According to GGA-PBE, C2 N3 Nb3 Ta2 in Amm2 has a density of states within about 0.2 eV of the Fermi level of 0.496 states/eV per atom.
At the GGA-PBEsol level, Co1 Cu3 in Cmmm (under uniaxial strain of +2% in the [100] direction) shows a volume of 11.2 Å³ per atom.
According to GGA-PBE, Pb2ZrSnO6 in I4mm (remark: doubtful) has a hole mass (harmonic mean over directions) of 0.718 m_e.
According to PET-MAD-S 1.6+D3(BJ) (machine-learned potential), Nb1 P2 Ta1 in C2 has a volume of 15.6 Å³ per atom.
According to HSE06, Al2 N1 P1 in P3m1 has a theoretical band gap of 0.24 eV.
At the GFN1-xTB (tight binding) level, 6H-SiC (starting from the P63mc structure) shows an energy relative to the wurtzite structure of -26.67 meV/atom.
According to GGA-PBE, Co1 Mo1 Nb1 Ru1 in Pmmm has a lattice constant a of 3.717 Å, a lattice constant b of 3.922 Å, a lattice constant c of 3.958 Å, a density of 10.04 g/cm³, a mean distance to the nearest neighbour of 2.702 Å and a shortest distance from Co to its first shell of neighbours of 2.702 Å.
According to PET-OMat-S (machine-learned potential), brookite TiO2 in Pbca (-4.5% biaxial strain in the (001) plane, other dimensions held) has an energy relative to the unstrained cell of 65.38 meV/atom and a mean in-plane stress, positive in tension of -22.47 GPa.
At the GGA-PBEsol level, Cu1 O2 Zn1 in P4mm (remark: doubtful) shows a density of states within about 0.2 eV of the Fermi level of 0.232 states/eV per atom.
At the LDA level, Ge2Sb2Se2Te3 in Cm (+1.2% biaxial strain in the (001) plane) shows a theoretical band gap of 0.00 eV.
According to MACE-MPA-0 (machine-learned potential), B1 C4 Hf3 Sc2 in R3m (remark: without LO-TO splitting) has a highest zone-center phonon frequency of 631 cm⁻¹.
According to r²SCAN, a sheet of GaS has a lowest optical phonon at the zone centre (negative if imaginary) of 75.38 cm⁻¹.
According to PET-OMat-S (machine-learned potential), Ba1 Ni2 P2 in I4/mmm has a volume of 18.6 Å³ per atom.
According to PET-OMat-S (machine-learned potential), Hf3 N8 Si3 in Pm has a formation energy of -1.14 eV per atom.
When LaScO3 (Pnma) is measured, the volume is 13.31 Å³/atom (diffraction). According to SevenNet-l3i5 (machine-learned potential), cubic perovskite LaScO3 in Pm-3m has a volume of 13.5 Å³ per atom.
At the MACE-MPA-0+D3(BJ) (machine-learned potential) level, Y2GaInN4 in R3m (remark: doubtful: the cell is unstable against strain in DFT) shows a bulk modulus of 163 GPa.
According to HSE06, Pb4 S1 Se3 in P4/mmm has a theoretical band gap of 0.68 eV.
In the lab, unstrained O1 Sn1 (P4/nmm) shows a volume of 17.46 Å³/atom (diffraction). At the PBE+D3(BJ) level, O1 Sn1 in Pmn21 (under uniaxial strain of +2% in the [001] direction) shows a volume of 18.9 Å³ per atom.
According to GGA-PBE, La1 Lu1 O8 Ta2 in P2 has a hole mass (harmonic mean over directions) of 4.243 m_e.
According to LDA, Pt1 S4 V1 in P2/m has a net magnetic moment of 0.18 μB per atom.
According to PET-MAD-S 1.6+D3(BJ) (machine-learned potential), Bi1 Sb3 Se2 Te4 in R3m ((0001) in-plane biaxial strain of +2%) has a volume of 31.8 Å³ per atom.
According to HSE06, ScBi2AlO6 in R3 has a theoretical smallest direct gap of 4.190 eV.
At the GGA-PBEsol level, Ag3 Ir3 Mo2 W4 in Pm shows a density of states within about 0.4 eV of the Fermi level of 0.641 states/eV per atom.
According to GGA-PBEsol, Co3 Ni1 Si8 in Cmmm (under uniaxial strain of +2% in the [010] direction) has a volume of 12.6 Å³ per atom.